| compound | space group | case | method | remark | result | measured |
|---|---|---|---|---|---|---|
| Fe2 Rh1 V1 | I4/mmm | - | LDA | - | calculated E$_g$ 0.00 eV | - |
| PbSiC | P-3m1 | - | r²SCAN | doubtful: the cell is unstable against strain in DFT | c$_{11}$ 98.94 GPa; c$_{12}$ 39.91 GPa; c$_{13}$ 22.08 GPa; c$_{33}$ 85.20 GPa; c$_{44}$ -15.52 GPa | - |
| Co1 Ru1 Sc2 | P4/mmm | - | r²SCAN | - | resistivity ρ at 300 K 4.6 micro-ohm cm | - |
| Cr1 Nb5 | Cmmm | - | AM05 | doubtful: it includes the strain energy of another functional's geometry | formation enthalpy 0.07 eV per atom | - |
| CuAlTe2 | R3m | +1.5% uniaxial strain along [1-100] | GGA-PBEsol | - | V/N 27.0 Å^3/atom | - |
| Al1 In1 Se2 | Cc | - | r²SCAN | doubtful | m$_e$* 0.31 m₀ | - |
| Co2 Fe1 Zn1 | Fm$\bar{3}$m | - | r²SCAN | without LO-TO splitting | highest phonon wavenumber at q = 0 (without LO–TO splitting) 273 cm-1 | - |
| AlCu | P21/m | - | r2SCAN+SOC | - | V/N 13.3 Å^3/atom | AlCu (C2/m): volume = 14.03 Å³/atom (diffraction) |
| Al1 Hf1 Y1 | P4/nmm | - | OFR2 | - | N(E) within ~0.2 eV of E$_F$ 0.967 states/eV per atom | - |
| As4 Ga3 In1 | Pmm2 | (010) in-plane biaxial strain of +0.5% | r2SCAN+D4 | - | calculated E$_g$ 0.62 eV | In0.25Ga0.75As (alloy, F-43m): band gap = 1.18 eV (film, strained on GaAs, optical measurement) |
| ZrNbAlC | P-6m2 | - | SevenNet-0 (machine-learned potential) | - | formation enthalpy -0.61 eV per atom | - |
| H2 Rb2 Se1 | C2/c | - | GGA-PBEsol | without LO-TO splitting | highest phonon wavenumber at q = 0 (without LO–TO splitting) 4013 cm-1 | - |
| Mo1 Pt1 W2 | P4/mmm | - | HSE | - | calculated E$_g$ 0.00 eV | - |
| AlGa2PBi2 | I-4m2 | - | GGA-PBEsol | - | lowest zone-centre optic mode frequency (negative when imaginary) 32.76 cm-1 | - |
| O2 Pb3 Y6 | I4/mmm | - | HSE | - | lowest zone-centre optic mode frequency (negative when imaginary) 46.18 cm-1 | - |
| Au2 Ga2 Sc1 Y1 | P$\bar{3}$m1 | - | PET-OMAD-S (machine-learned potential) | - | formation enthalpy -0.82 eV per atom | - |
| Au2ZnSnSeTe3 | Cm | - | r²SCAN | - | V/N 30.1 Å^3/atom | - |
| orthorhombic lanthanum lutetium oxide | - | (001) in-plane biaxial strain of +2% | r²SCAN | - | lowest zone-centre optic mode frequency (negative when imaginary) 77.53 cm-1; mean high-frequency relative permittivity 4.335; long-wavelength index of refraction (isotropic average) 2.082 | - |
| Al1 Be2 Cu1 Te4 | I$\bar{4}$2m | at 1.5 GPa | GGA-PBEsol | - | static dielectric constant κ 10.0 | - |
| indium bismuthide | P4/nmm | shear strain of +2.25% between the [100] and [001] directions | r²SCAN | doubtful: it relaxed to a cell whose proportions differ from the given one's by over 8% | lowest zone-centre optic mode frequency (negative when imaginary) 40.97 cm-1 | - |
| Ca4N2ClI | R-3m | +2.4% biaxial strain in the (11-20) plane | r2SCAN+D4 | - | strain energy per atom 9.187 meV per atom; ⟨σ$_∥$⟩ (tension positive) 2.849 GPa | - |
| Al3 B2 N3 P2 | R3m | - | GGA-PBEsol | without LO-TO splitting | highest phonon wavenumber at q = 0 (without LO–TO splitting) 917 cm-1 | - |
| Na2GaI3 | Immm | - | SCAN | - | formation enthalpy -1.19 eV per atom | - |
| Al1 Hf2 Rh6 Sc3 | Immm | - | r²SCAN | - | calculated E$_g$ 0.00 eV | - |